Task: estimate the GGA-PBEsol result for rhombohedral AgHf₂N₃ (R3̄m).
Answer: shear modulus (Hill average) 51.80 GPa, Young's modulus (Hill average) 142.4 GPa, elastic constant C11 316.3 GPa, elastic constant C12 138.7 GPa and elastic constant C13 102.8 GPa

Task: estimate the PET-MAD-S 1.6 (machine-learned potential) result for Zr3Te2S (R32).
Answer: bulk modulus 104 GPa

Task: estimate the SevenNet-l3i5 (machine-learned potential) result for a (001)-oriented surface of monoclinic Hf₂N₂O (C2/c) (9.6 Å slab).
Answer: surface energy 1.38 J/m²

Task: estimate the DFT-LDA result for a (010)-oriented surface of monoclinic InAl₂GaAs₃Sb (Cm) (4.2 Å slab).
Answer: ionization energy 5.42 eV

Q: What does optB88-vdW give for a sheet of 3R-TaS2 (R3m) (2 layers)?
A: The density of states within about 0.2 eV of the Fermi level is 0.774 states/eV per atom.

Task: estimate the SevenNet-l3i5 (machine-learned potential) result for rhombohedral Y₄HfZr₃O₁₄ (R3̄m).
Answer: shear modulus (Hill average) 86.17 GPa, Young's modulus (Hill average) 220.3 GPa, highest zone-centre vibration of the computed cell 764.1 cm⁻¹, energy of mixing from Y2Hf2O7 and Y2Zr2O7 in the Fd-3m structure -0.112 meV/atom, Poisson's ratio (Hill average) 0.278 and longitudinal speed of sound in a polycrystal 6.968 km/s

Task: estimate the GGA-PBEsol result for thortveitite-type Cd₂As₂O₇ (C2/m).
Answer: volume 13.9 Å³ per atom
When Cd2As2O7 (C2/m) is measured, the volume is 13.55 Å³/atom (293 K, diffraction).

Task: estimate the GGA-PBEsol result for platinum substituting for nickel (8-fold site) in CaCu5-type LaNi₅ (P6/mmm) (1/30 substitution).
Answer: lattice constant a 4.930 Å, lattice constant c 3.933 Å, mean distance from the doped site to its 8 nearest neighbours 2.528 Å and change in volume per atom 1.163 %

Task: estimate the GGA-PBEsol result for ottemannite Sn₂S₃ (Pnma).
Answer: lattice constant a 8.775 Å, lattice constant b 3.780 Å, lattice constant c 13.79 Å, density 4.843 g/cm³, mean distance to the nearest neighbour 2.562 Å and shortest distance between two atoms 2.501 Å
In experiments on it, a = 8.878, b = 3.751, c = 14.02 Å (diffraction, on the paper's own axes) and the density is 4.87 g/cm³ (ottemannite, synthetic).

Q: What does r²SCAN give for a (100)-oriented surface of orthorhombic HfNiGe₂ (Pmn2₁) (7.8 Å slab)?
A: The density of states within about 0.2 eV of the Fermi level is 0.490 states/eV per atom.

Task: estimate the GGA-PBE result for AlN (remark: doubtful: it includes the strain energy of another functional's geometry).
Answer: formation energy -1.40 eV per atom
Measurements on it find a formation enthalpy of -318 kJ/mol (hexagonal, 298.15 K).

Q: What does PBE+D3(BJ) give for a two-dimensional structure of 2H-CdI₂ (layer number N = 1)?
A: The cleavage energy is 0.22 J/m².

Task: estimate the DFT-LDA result for a two-dimensional structure of monoclinic Ga₄Se₃S (Cm) (layer number N = 1).
Answer: calculated smallest direct gap 2.033 eV

Q: What does EAM (force field) give for monoclinic Ta₂W₂Mo (Cm)?
A: The bulk modulus is 249 GPa.

Task: estimate the MS2 result for a two-dimensional structure of Cr₂ICl₂Br₃.
Answer: calculated band gap 2.47 eV

Task: estimate the rev-vdW-DF2 result for a two-dimensional structure of orthorhombic BN (Fmm2) (4-layer slab).
Answer: calculated smallest direct gap 4.051 eV
Experimentally, BN (hexagonal layered, P63/mmc) has a smallest direct gap of 6.36 eV (film, 300 K, photocurrent excitation spectroscopy).

Task: estimate the PBEsol0 result for Al substituting for Ge in Ge3Si3N8 (P-6) (16.7% Al).
Answer: calculated gap between filled and empty levels 0.000 eV

Q: What does DFT-LDA give for 1T-PtSe₂ (remark: doubtful: it relaxed to a cell whose proportions differ from the given one's by over 8%)?
A: The volume is 19.2 Å³ per atom.
Measurements on it find a volume of 20.18 Å³/atom (diffraction).

Task: estimate the r²SCAN result for a (0001)-oriented surface of hexagonal MoPb₂ (P6₂22) (15.1 Å slab).
Answer: surface energy 0.61 J/m²

Task: estimate the AM05 result for a neutral O vacancy (site 2 of 3) in Al2O3 (R3m) (35-atom cell, Al-rich) (remark: doubtful: it includes the strain energy of another functional's geometry).
Answer: formation energy 1.76 eV

Q: What does r²SCAN give for carbon substituting for nitrogen (next to 3 Al and 1 Ga) in monoclinic Ga₄AlN₃P₂ (Cm) (1/9 substitution)?
A: The density of states within about 0.4 eV of the Fermi level is 0.065 states/eV per atom.

Q: What does AM05 give for a (101̄0) slab of Ru (~12 Å thick, outermost Ru replaced by Ir)?
A: The work function is 5.31 eV.

Q: What does GGA-PBEsol give for a neutral nitrogen vacancy (site 2 of 6) in trigonal In₃Ga₂AlN₆ (P3m1) (pure-element reservoirs, 36-atom supercell) (remark: doubtful: it includes the strain energy of another functional's geometry)?
A: The formation energy is 1.39 eV.

Q: What does DFT-LDA give for a sheet of SnSb2Te4 (R-3m) (1 layer)?
A: The cleavage energy is 0.33 J/m².

Q: What does GGA-PBEsol give for a neutral W vacancy in TaWN2 (P-6m2) (36-atom cell)?
A: The density of states within about 0.4 eV of the Fermi level is 0.192 states/eV per atom.

Task: estimate the GGA-PBE result for a neutral lithium vacancy in rhombohedral LiSbTe₂ (R3̄m) ((0001) biaxial strain ε = -1% (indexed on the ordered crystal's axes), 28 atoms per cell).
Answer: mean outward shift of the defect site's first shell of neighbours 0.024 Å and largest shift of a host atom 0.098 Å

Q: What does GGA-PBEsol give for a neutral gallium vacancy in rhombohedral GaAlP₂ (R3m) (biaxially strained by +4.5% in the (0001) plane ({111} in cubic notation), cell of 28 atoms, elemental reference states)?
A: The formation energy is 4.61 eV.

Q: What does r²SCAN give for tetragonal Pb₄HfZrTi₂O₁₂ (I4mm)?
A: The formation energy is -2.63 eV per atom.

Task: estimate the r²SCAN result for strontium substituting for thorium in tetragonal ThCu₂Si₂ (I4/mmm) (1/5 substitution).
Answer: density of states within about 0.4 eV of the Fermi level 0.241 states/eV per atom

Task: estimate the GGA-PBEsol result for neutral antisite indium on the aluminum sublattice in trigonal InGaAlP₃ (P3m1) (pure-element reservoirs, 24-atom supercell) (remark: doubtful).
Answer: formation energy 0.76 eV

Q: What does GGA-PBEsol give for a (112̄0)-oriented surface of rhombohedral HfNbCN (R3m) (4.8 Å slab)?
A: The calculated band gap is 0.00 eV.

Q: What does DFT-LDA give for rhombohedral InGaSe₂ (R3m) (remark: doubtful: the gap is so narrow that the bands may be crossed or inverted)?
A: The calculated band gap is 0.14 eV.